* tetragonal BaZnGa$_2$Al (No. 119): HSE06 average volume per atom 22 Å3/atom
* tetragonal ZrTiGe$_2$O$_8$ (No. 82): LDA average volume per atom 10 Å3/atom
* monoclinic Sr$_4$Mg$_4$SiGe$_3$ (No. 6): PBEsol average volume per atom 25 Å3/atom
* cubic ZrSi (No. 225): r2SCAN average volume per atom 20 Å3/atom; vs observed: ZrSi (Cmcm): volume = 17.49 Å³/atom (diffraction)
* trigonal Zr$_2$PtS$_6$ (No. 164), +3% uniaxial deformation along [1$\bar{1}$00]: rVV10 average volume per atom 22 Å3/atom
* orthorhombic Cu$_2$CdVS$_2$Se$_2$ (No. 42): HSE06 average volume per atom 22 Å3/atom
* tetragonal RuO$_2$ (No. 136), biaxial ε$_∥$ = +3%, (110) plane: SevenNet-l3i5 (machine-learned potential) average volume per atom 11 Å3/atom; vs observed: unstrained RuO2 (P42/mnm): volume = 10.45 Å³/atom (diffraction)
* tetragonal Sr$_2$Fe$_2$OS$_2$Cl$_2$ (No. 139), -1% uniaxial deformation along [001]: MACE-MPA-0 (machine-learned potential) average volume per atom 21 Å3/atom
* monoclinic NbAl (No. 12): PBEsol average volume per atom 16 Å3/atom
* rhombohedral ordered Al$_{0.5}$Ga$_{0.5}$F$_3$ (No. 148): r2SCAN average volume per atom 11 Å3/atom
* cubic MgHfAu$_2$ (No. 225): r2SCAN average volume per atom 18 Å3/atom
* monoclinic LiAgO$_2$ (No. 15): r2SCAN average volume per atom 12 Å3/atom